Computed values

monoclinic ordered PtGe0.5Si0.5 (P21/c) | MACE-MPA-0 (machine-learned potential) | cell volume per atom: 16.0 Å³/atom
trigonal Sn6S5Se (P-3m1) | DFT-PBEsol | cell volume per atom: 24.1 Å³/atom
orthorhombic Cs2Pt3S2Se2 (Fmm2), (001) in-plane biaxial strain of +2%, no out-of-plane cell relaxation | PET-OMAD-S+D3(BJ) (machine-learned potential) | E(ε) − E(0): 6.629 meV per atom | average of the two in-plane principal stresses (tension taken as positive): 2.020 GPa
hexagonal AlBNAs (P-6m2) | PBE+D3(BJ) | heat of formation: -0.14 eV/atom
cubic KAgSnF6 (potassium silver tin fluoride) (F-43m) | DFT-PBE | minimum optical phonon frequency ω_min at the Γ point (imaginary modes negative): -70.43 cm^-1 | orientationally averaged electronic relative permittivity εr,∞: 2.312 | direction-averaged n(0): 1.521 | birefringence (ne − no): 0.000
rhombohedral Pt-Ni-Zn compound PtNi3Zn4 (R3) | WC | density of states N(E) averaged over approximately EF ± 0.2 eV: 0.492 states/eV per atom
tetragonal Hf2N2O (I4/mmm) | DFT-PBEsol | minimum optical phonon frequency ω_min at the Γ point (imaginary modes negative): 170.7 cm^-1 | orientationally averaged electronic relative permittivity εr,∞: 5.413 | direction-averaged n(0): 2.326 | birefringence (ne − no): -0.437
trigonal titanium dioxide (P3221) | DFT-PBE | cell volume per atom: 20.2 Å³/atom; vs observed: TiO2 (P42/mnm): volume 10.41 Å³/atom (diffraction)
hexagonal tin dioxide (P6222), pressurized to 6 GPa | PBE0@PBE | computed direct gap Eg,dir: 4.209 eV; vs observed: SnO2 (P42/mnm): band gap 3.7 eV (n-type)
rhombohedral AuAlAsCl (R3m) | DFT-HSE06 | computed bandgap energy: 1.80 eV
B20 CoSi (P213) | DFT-r2SCAN | shear modulus (VRH average): 132.4 GPa | VRH Young's modulus: 336.8 GPa | C11: 416.9 GPa | C12: 159.9 GPa | C44: 135.1 GPa | νH: 0.271; vs observed: C11 345.3 GPa (single crystal, 300 K), C12 133.2 GPa (single crystal, 6.5 K, sound velocities), C44 115.9 GPa (single crystal, 300 K)
hexagonal diplatinum silicide (P63/mmc), pressurized to 3 GPa | DFT-PBEsol | computed bandgap energy: 0.00 eV
Ni2Si (P-62m) | DFT-PBEsol | cell volume per atom: 10.7 Å³/atom; vs observed: Ni2Si (P63/mmc): volume 10.22 Å³/atom (diffraction)
rhombohedral PbSiP2 (R3m), pressurized to 1 GPa | rev-vdW-DF2 | ΔV/V: -3.633 %
orthorhombic ordered Sn0.5Si0.5O2 (Pmn21) | DFT-PBE | lattice constant a: 2.986 Å | unit-cell edge length b: 9.185 Å | unit-cell parameter c: 4.474 Å | calculated density: 5.705 g/cc | mean nearest-neighbor separation: 1.874 Å | shortest O–neighbor distance in the first coordination shell: 1.785 Å
tetragonal Ba2ZrMnO6 (barium zirconium manganese oxide) (P4/mmm) | PET-OMat-S (machine-learned potential) | minimum optical phonon frequency ω_min at the Γ point (imaginary modes negative): 88.81 cm^-1
trigonal Ti2Sn3S5Se5 (P3m1) | rev-vdW-DF2 | lattice constant a: 3.663 Å | unit-cell parameter c: 29.93 Å | calculated density: 4.810 g/cc | mean nearest-neighbor separation: 2.583 Å
rhombohedral ordered Hf0.5Ti0.5N (R3m) | PET-MAD-S 1.6 (machine-learned potential) | compression modulus: 187 GPa
tetragonal ordered NaTa0.5Nb0.5O3 (P4/mmm), pressurized to 12 GPa | rSCAN | relative enthalpy ΔH vs. the Pmm2 polymorph: 3.10 meV per atom
trigonal VWSb2 (vanadium tungsten antimonide) (P-3m1) | DFT-PBEsol | net spin moment: 0.25 μ_B/atom
alpha-rhombohedral boron, biaxial ε∥ = -2.4%, (10-10) plane | GW (G₀W₀@PBE) | computed bandgap energy: 1.83 eV; vs observed: unstrained B (phase not stated): band gap 1.5 eV (0 K)
monoclinic ScGa2N3 (scandium gallium nitride) (Cm) | PET-MAD-S 1.6 (machine-learned potential) | heat of formation: -1.04 eV/atom
hexagonal ordered W0.5Mo0.5PBr (P-6m2) | r²SCAN+rVV10 | density of states N(E) averaged over approximately EF ± 0.2 eV: 1.010 states/eV per atom
HfWS5 (I4mm), at 1 GPa | WC | computed bandgap energy: 0.00 eV